DFT results

We ran DFT (PBE) on CdZn3S4 (P3m1) (+0.75% biaxial strain in the (10-10) plane) and found that its static dielectric constant is 9.7.

We ran PET-OMat-S (machine-learned potential) on Ni2PrSi2 (I4/mmm, #139) (remark: without LO-TO splitting) and found that its highest zone-center phonon is 337 cm⁻¹.

We ran DFT (PBE) on Ge3C (P3m1, #156) and found that its volume is 17.7 Å³ per atom.

When Ti2ZrBa3Se9 (P4mm, #99) is calculated with DFT (PBE) (remark: doubtful: it includes the strain energy of another functional's geometry), the formation energy is -1.46 eV per atom.

In the lab, Au5Sr (P6/mmm) shows a = 5.627, c = 4.616 Å (diffraction). We ran DFT (r2SCAN) on Au5Sr (P6/mmm, #191) (remark: doubtful) and found that its lattice constant c is 4.609 Å.

Experiment gives RuTi (B2, Pm-3m) at ambient pressure a melting point of 2130 °C (congruent, approximate). We ran DFT (PBEsol) on B2 RuTi (Pm-3m, #221) (at 6 GPa) and found that its density of states within about 0.2 eV of the Fermi level is 0.262 states/eV per atom, its mean Fermi velocity is 7.106 10⁵ m/s and its melting point is 2704 K.

When NbSbO5 (Cc) (-0.8% biaxial strain in the (001) plane) is calculated with DFT (PBE), the longest distance from Sb to its first shell of neighbours is 2.066 Å and the strain normal to the (001) plane is 0.590 %.

We ran PET-OMat-S (machine-learned potential) on ordered Mg0.5Zn0.5Se (P3m1, #156) and found that its elastic constant C44 is 16.52 GPa.

We ran DFT (r2SCAN) on TiTaRuCu (F-43m) (remark: without LO-TO splitting) and found that its highest zone-center phonon is 232 cm⁻¹.

As measured, unstrained SiO2 (P6222) has a volume of 13.23 Å³/atom (diffraction). We ran DFT (PBEsol) on SiO2 (P6222, #180) (-3% uniaxial strain along [1-100]) and found that its volume is 13.7 Å³ per atom.

When Hf2NbO6 (P-3m1) is calculated with DFT (PBEsol), the lattice constant a is 3.525 Å, the lattice constant c is 8.703 Å, the density is 9.679 g/cm³, the mean distance to the nearest neighbour is 2.158 Å, the shortest distance from Nb to its first shell of neighbours is 2.153 Å and the longest distance from Nb to its first shell of neighbours is 2.154 Å.

When Ge9Si5 (R3m, #160) (-1.6% biaxial strain in the (0001) plane) is calculated with DFT (PBEsol), the lattice constant a is 3.881 Å, the lattice constant c is 67.99 Å, the density is 4.460 g/cm³, the mean distance to the nearest neighbour is 2.383 Å, the shortest distance from Si to its first shell of neighbours is 2.341 Å and the longest distance from Si to its first shell of neighbours is 2.399 Å.

When SnZrSr2O6 (P4/mmm, #123) is calculated with PW91, the electron effective mass is 0.33 electron masses.

We ran PET-MAD-S 1.6 (machine-learned potential) on PbHgSe2 (P3m1, #156) and found that its volume is 34.6 Å³ per atom.

We ran DFT (r2SCAN) on ordered Ga0.5Al1.5O3 (R3, #146) (+2.4% biaxial strain in the (0001) plane, other dimensions held) and found that its hole mass (harmonic mean over directions) is 1.827 m_e.

We ran DFT-LDA on CaIr2 (Fd-3m) (on the lattice of SrIr2) and found that its density of states within about 0.2 eV of the Fermi level is 1.117 states/eV per atom.

In the lab, AlSb (F-43m) shows a formation enthalpy of -50.4 kJ/mol (298 K, tabulated standard enthalpy). We ran DFT (PBE) on AlSb (P-6m2) and found that its formation energy is 0.27 eV per atom.

We ran PET-OMat-S (machine-learned potential) on cubic Ag2O (Pn-3m) (-0.5% biaxial strain in the (001) plane) and found that its energy relative to the unstrained cell is -0.011 meV/atom and its mean in-plane stress, positive in tension is 0.046 GPa.

When ordered In0.4Ga0.6N (R3m, #160) is calculated with PET-OMat-S+D3(BJ) (machine-learned potential), the bulk modulus is 148 GPa.

We ran DFT (PBE) on Ir3RuO8 (C2/m, #12) (+4.5% shear strain between [001] and [100]) and found that its computed band gap is 0.00 eV.

When Pd4SnTe5Se5 (P3m1, #156) is calculated with r²SCAN+rVV10, the volume is 23.2 Å³ per atom.

As measured, CoSi2 (Fm-3m) has a C44 of 84 GPa (single crystal, 298 K, ultrasonic) and a Debye temperature of 520 K (calorimetric, low-temperature specific heat). We ran DFT (PBE) on fluorite-type CoSi2 (Fm-3m) and found that its elastic constant C44 is 83.45 GPa, its Poisson's ratio (Hill average) is 0.331, its longitudinal speed of sound in a polycrystal is 7.284 km/s, its transverse speed of sound in a polycrystal is 3.658 km/s and its elastic Debye temperature is 519.7 K.

When Au (I4/mmm, #139) is calculated with r²SCAN+rVV10, the density of states within about 0.2 eV of the Fermi level is 0.267 states/eV per atom, the mean Fermi velocity is 14.61 10⁵ m/s, the elastic constant C11 is 148.9 GPa, the elastic constant C12 is 153.7 GPa, the elastic constant C13 is 154.9 GPa and the elastic constant C33 is 224.1 GPa.

In experiments on Be (P63/mmc), the C33 is 336.4 GPa (single crystal, 298 K, adiabatic), the C44 is 170.6 GPa (hcp, single crystal, 298 K), the Poisson's ratio is 0.08, the longitudinal speed of sound is 12900 m/s (298 K), the transverse speed of sound is 9.03 km/s (polycrystal, up to 1.5 wt% BeO impurity, ultrasonic) and the Debye temperature is 1462 K (from elastic constants). We ran r²SCAN+D3(BJ) on Be (P63/mmc) and found that its elastic constant C33 is 415.2 GPa, its elastic constant C44 is 180.2 GPa, its Poisson's ratio (Hill average) is 0.035, its longitudinal speed of sound in a polycrystal is 13.64 km/s, its transverse speed of sound in a polycrystal is 9.470 km/s and its elastic Debye temperature is 1552 K.